First-principles data

1. HfRuPdSi2 [I-4m2]: PET-OMat-S (machine-learned potential) formation energy per atom -0.70 eV atom⁻¹
2. B3 AlP, at 2 GPa: rSCAN volume 20.0 Å³/atom
3. alpha-Sn [Fd-3m], +2% uniaxial strain along [111]: GFN1-xTB (tight binding) strain energy 3.306 meV atom⁻¹, σ (uniaxial, tension positive) 1.452 GPa
4. bcc Ta, at 4.5 GPa: optB88-vdW average DOS within approximately ±0.2 eV of the Fermi level 1.339 states/eV per atom, average Fermi velocity 6.037 10⁵ m/s, unscreened plasma energy averaged over polarisation directions 9.086 eV, direction-averaged resistivity scaling figure of merit (ρ0λ) 4.111 10⁻¹⁶ Ω m² [expt.: Ta (Im-3m) at ambient pressure: plasma energy = 6.2 eV]
5. barium germanide (BaGe) [Cmcm]: PBEsol ΘD (elastic) 191.8 K
6. cubic perovskite KTaO3, at 20 GPa: GW (G0W0@PBE) calculated direct band gap 4.214 eV [expt.: KTaO3 (Pm-3m) at ambient pressure: smallest direct gap = 4.15 eV (295 K, spectroscopic ellipsometry)]
7. rocksalt LiCl [Fm-3m], at 7.5 GPa: PET-OMAD-S (machine-learned potential) (remark: without LO-TO splitting) highest-frequency Γ mode without LO–TO splitting 290 cm-1 [expt.: LiCl (Fm-3m): highest zone-centre phonon = 201 cm⁻¹ (film, far-infrared transmission)]
8. NiAs-type PtSn [P63/mmc], at 2 GPa: PBEsol stiffness matrix element C13 104.6 GPa, stiffness matrix element C33 322.4 GPa, stiffness matrix element C44 69.16 GPa, Poisson's ratio from the Hill-averaged bulk and shear moduli 0.361, longitudinal sound speed in the polycrystalline material 4.106 km/s, polycrystalline shear wave velocity 1.916 km/s
9. titanium aluminum boride (Ti2AlB) [P63/mmc]: BLYP formation energy per atom -0.42 eV atom⁻¹
10. magnesium cadmium mercury sulfide (MgCdHgS3) [P3m1]: PBE0@PBE calculated band gap Eg 2.41 eV
11. PtAg intermetallic [P4/mmm]: PBEsol volume 15.7 Å³/atom
12. barium copper selenide (BaCu2Se2) [I4/mmm], (001)-plane biaxial strain: -1.5%, cell clamped out of plane: PBEsol (remark: doubtful: the gap is so narrow that the bands may be inverted) CBM effective mass 0.11 mₑ
13. Ca2PI [R-3m], (11-20) plane strained biaxially by -2.4%: PBEsol+D3(BJ) harmonic mean of the directional hole effective masses 0.623 mₑ
14. W2Mo intermetallic [P-3m1]: PBE (remark: without LO-TO splitting) highest-frequency Γ mode without LO–TO splitting 224 cm-1
15. ordered HgS0.5Se0.5 [P3m1]: LDA (remark: without LO-TO splitting) highest-frequency Γ mode without LO–TO splitting 254 cm-1
16. ordered W0.5Mo0.5 [P4/nmm]: LDA volume 15.2 Å³/atom
17. hcp Sc [P63/mmc]: revPBE volume 25.3 Å³/atom [expt.: volume = 24.81 Å³/atom (diffraction)]
18. hafnium niobium boride (Hf3NbB8) [P6/mmm]: RPBE (remark: doubtful: it includes the strain energy of another functional's geometry) energy relative to the composition-weighted average of HfB2 and NbB2 in their P6/mmm forms 1.83 meV atom⁻¹
19. InAl2P2As [I-4m2], (001) plane strained biaxially by -1.5%: PBEsol+D3 volume 22.5 Å³/atom
20. zincblende BP, sheared by +2.25% between the [110] and [001] axes: PBEsol harmonic mean of the directional hole effective masses 0.290 mₑ, Hill shear modulus 163.2 GPa, isotropic Young's modulus in the Voigt–Reuss–Hill (VRH) scheme 370.6 GPa, strain energy 3.420 meV atom⁻¹, τ 4.220 GPa [expt.: unstrained BP (F-43m): shear modulus = 136 GPa, Young's modulus = 324 GPa]
21. MgCu2 intermetallic [Fd-3m]: PBEsol Poisson's ratio from the Hill-averaged bulk and shear moduli 0.297, longitudinal sound speed in the polycrystalline material 5.326 km/s, polycrystalline shear wave velocity 2.861 km/s, ΘD (elastic) 395.1 K [expt.: Debye temperature = 332 K (C15)]
22. beryllium zinc sulfide (BeZnS2) [P3m1], (0001) plane strained biaxially by +3%: PBEsol strain along the (0001) plane normal -1.379 %
23. rock-salt SrTe [Fm-3m]: HSE06+D3(BJ) calculated band gap Eg 2.40 eV [expt.: smallest direct gap = 3.6 eV (optical spectroscopy)]
24. GaAl3N4 [P-4m2]: PBE+D4 volume 10.7 Å³/atom